Within DFT (PBE), ErCoSn (space group Pnma) is found to have a volume of 20.0 Å³/atom. Experiment gives it a volume of 19.81 Å³/atom (diffraction).

LiBiTi2O6 (space group R3) (+2% biaxial strain in the (0001) plane) was studied in r2SCAN meta-GGA, where its strain normal to the (0001) plane equals -0.821 %.

anatase-type tin(IV) oxide was studied in GW (G₀W₀@PBE), where its calculated band gap equals 3.12 eV. When SnO2 (P42/mnm) is measured, the band gap is 3.5 eV (n-type electrode).

Within PET-OMat-S (machine-learned potential), In<sub>2</sub>S<sub>3</sub> (diindium trisulfide) (space group R-3c, no. 167) is found to have a bulk modulus of 70 GPa. Experiment gives In2S3 (I41/amd) a bulk modulus of 57 GPa (powder, 300 K, synchrotron X-ray diffraction in a diamond anvil cell).

Within DFT (PBEsol), a sheet of PbSeO3 is found to have a mean distance to the nearest neighbour of 1.877 Å, a height between the outermost atoms of 4.584 Å, a lattice constant a of 3.772 Å, a lattice constant b of 7.477 Å and a mean distance from the Pb site to its 4 nearest neighbours of 2.519 Å.

Within DFT (PBEsol), Cd<sub>3</sub>SeTe<sub>2</sub> (space group Imm2, no. 44) is found to have a density of 5.774 g/cm³, a mean distance to the nearest neighbour of 2.700 Å, a lattice constant a of 4.502 Å, a lattice constant b of 13.51 Å, a lattice constant c of 6.350 Å and a mean distance from the Cd site to its 4 nearest neighbours of 2.757 Å.

Within DFT-LDA, Al<sub>4</sub>P<sub>2</sub>AsSb (space group P-42m, no. 111) is found to have a bulk modulus of 75 GPa.

Within DFT (PBE), Ag2ZnSiH8 (space group P3m1) (on the lattice of Ag2ZnGeH8) is found to have a density of states within about 0.4 eV of the Fermi level of 0.134 states/eV per atom.

Within DFT-LDA, PtNiSi (space group F-43m, no. 216) (remark: without LO-TO splitting) is found to have a highest zone-center phonon frequency of 382 cm-1.

Sn3S5Se (space group P3m1) (-0.75% biaxial strain in the (0001) plane) was studied in DFT-LDA, where its volume equals 21.8 Å³/atom.

Within HSE06 hybrid DFT, BiP (space group F-43m) is found to have a calculated band gap of 0.00 eV.

BaEuV2O6 (space group P4/mmm) was studied in PET-OMat-S (machine-learned potential), where its shear modulus (Hill average) equals 38.35 GPa, its Young's modulus (Hill average) equals 106.4 GPa, its elastic constant C11 equals 234.3 GPa, its elastic constant C12 equals 89.18 GPa, its elastic constant C13 equals 133.7 GPa and its elastic constant C33 equals 236.2 GPa.

Within PET-OMat-S (machine-learned potential), Zn<sub>4</sub>S<sub>2</sub>SeTe (space group P3m1, no. 156) (P3m1 ordering, 30% unlike pairs) is found to have a volume of 23.3 Å³/atom.

Within HSE06@PBE, Cd<sub>3</sub>MgTe<sub>2</sub>Se<sub>2</sub> (space group Pm, no. 6) is found to have a calculated band gap of 1.23 eV.

Within PET-OMat-S (machine-learned potential), VHfCN (space group R3m, no. 160) (remark: without LO-TO splitting) is found to have a highest zone-center phonon frequency of 660 cm-1.

TaNbS<sub>2</sub>Se<sub>2</sub> (space group P3m1, no. 156) was studied in vdW-DF2, where its density of states within about 0.2 eV of the Fermi level equals 0.880 states/eV per atom.

Within LAK, Ag (space group Im-3m) is found to have a volume of 19.6 Å³/atom. In experiments on Ag (Fm-3m), the volume is 17.06 Å³/atom (diffraction).

BaCuGaP<sub>2</sub> (space group I-4m2, no. 119) (under uniaxial strain of +0.5% in the [100] direction) was studied in DFT (PBEsol), where its lattice constant c equals 12.98 Å, its density equals 5.591 g/cm³, its mean distance to the nearest neighbour equals 2.598 Å, its shortest distance from Ga to its first shell of neighbours equals 2.424 Å and its longest distance from Ga to its first shell of neighbours equals 2.431 Å.

cubic Laves phase LaAl2 (space group Fd-3m) (at 4.5 GPa) was studied in DFT (PBEsol) (remark: without LO-TO splitting), where its highest zone-center phonon frequency equals 362 cm-1.

Within HSE06@PBE, Ga<sub>2</sub>PAs (space group Pmn2<sub>1</sub>, no. 31) ((001)-plane biaxial strain: +1%) is found to have a calculated band gap of 1.77 eV. As measured, unstrained GaP0.5As0.5 (alloy, F-43m) has a band gap of 2.05 eV.

Within DFT (PBEsol), ZrNb<sub>3</sub>C<sub>2</sub>N<sub>2</sub> (space group P-3m1, no. 164) (P-3m1 ordering, 12% unlike pairs) is found to have a density of states within about 0.4 eV of the Fermi level of 0.369 states/eV per atom and an energy relative to the P3m1 order of 19.60 meV/atom.

SnGeAs<sub>2</sub> (space group I-42d, no. 122) was studied in optB88-vdW, where its density of states within about 0.2 eV of the Fermi level equals 0.284 states/eV per atom.

Sn<sub>3</sub>Mo<sub>3</sub>C<sub>4</sub>Ge<sub>2</sub> (space group P3m1, no. 156) was studied in r²SCAN+rVV10 (remark: doubtful: the average over energy may be far from the value at the Fermi level itself, and can even change the other way), where its density of states within about 0.4 eV of the Fermi level equals 0.348 states/eV per atom.

Within PET-OMAD-S (machine-learned potential), In2PSb (space group P-4m2) (P-4m2 order with 50% unlike pairs) is found to have a volume of 29.7 Å³/atom.

Within DFT (PBEsol), W3ReS4Te4 (space group Pm) is found to have a calculated band gap of 0.00 eV.

Al<sub>2</sub>TeSe (space group R3m, no. 160) was studied in PBE+D3(BJ), where its mean electron effective mass equals 0.36 m_e.

Within DFT (PBEsol), monoclinic nickel diphosphide (space group C2/c, no. 15) (ε<sub>biax</sub> = +1.6% in the (100) plane, all other strains zero) is found to have a mean distance to the nearest neighbour of 2.212 Å, a shortest distance from P to its first shell of neighbours of 2.212 Å and a longest distance from P to its first shell of neighbours of 2.254 Å.

Ni<sub>2</sub>In<sub>2</sub>Bi (space group P3m1, no. 156) was studied in PET-OMat-S (machine-learned potential), where its formation energy equals -0.01 eV/atom.

Within SevenNet-l3i5 (machine-learned potential), a 2D sheet of WMoTe<sub>4</sub> (+2% equibiaxial in-plane strain) is found to have a lowest optical phonon at the zone centre (negative if imaginary) of 51.83 cm⁻¹.

MgSiF6 (space group P4/mmm) was studied in rev-vdW-DF2 (remark: doubtful), where its hole mass (harmonic mean over directions) equals 2.529 m_e.

A sheet of AgP2BiSe6 (+1.5% biaxial strain in its plane) was studied in PW91, where its electron affinity equals 4.35 eV.

Within DFT (PBE), In<sub>2</sub>NSb (space group P-4m2, no. 115) (under an applied pressure of 3 GPa) is found to have a volume of 23.6 Å³/atom.